Simulation summary

Task: estimate the DFT (r2SCAN) result for RbSn [No. 86].
Answer: V/N 44.3 Å³ per atom
In the lab, RbSn (I41/acd) shows a volume of 41.50 Å³/atom (295 K, diffraction).

Q: What does hybrid DFT (HSE06) give for RbGeIO₆ [No. 149]?
A: The HSE06 bulk modulus is 62 GPa, the shear modulus calculated with the HSE06 hybrid functional is 30 GPa and the Young's modulus calculated with HSE06 is 78 GPa.

Q: What does r²SCAN linear response give for KLiMn₂P₂ [No. 129] (transition: Néel)?
A: The paramagnetic Curie temperature θ_p from linear-response theory is -2602 K and the linear-response magnon bandwidth W is 147 meV.

Q: What does DFT (r2SCAN) give for sodium magnesium fluoride [No. 221]?
A: The electronic contribution to the dielectric constant from r2SCAN is 1.87.

Task: estimate the r²SCAN+U result for NiFe₃O₆ [No. 146] (remark: the magnetic order is undecided).
Answer: maximum local moment m_max 3.89 Bohr magnetons, magnetization 0.23 T, abs(P(E_F)) 100 % and energy by which FM order is favored over the best competing order -141.2 meV per magnetic atom

Q: What does DFT (r2SCAN) give for Ca₂MnCuSi₂ [No. 49]?
A: The density is 3.53 g/cc, the energy above the convex hull of competing phases is 31 meV atom⁻¹, the crystal binding energy relative to isolated atoms is 3.89 eV/atom and the N(E_F) is 0.27 per eV per atom.

Q: What does LAK give for NaZnP [No. 62]?
A: The theoretical band gap is 1.90 eV.

Q: What does DFT (r2SCAN) give for cubic rubidium calcium fluoride?
A: The E_form is -3.73 eV/atom.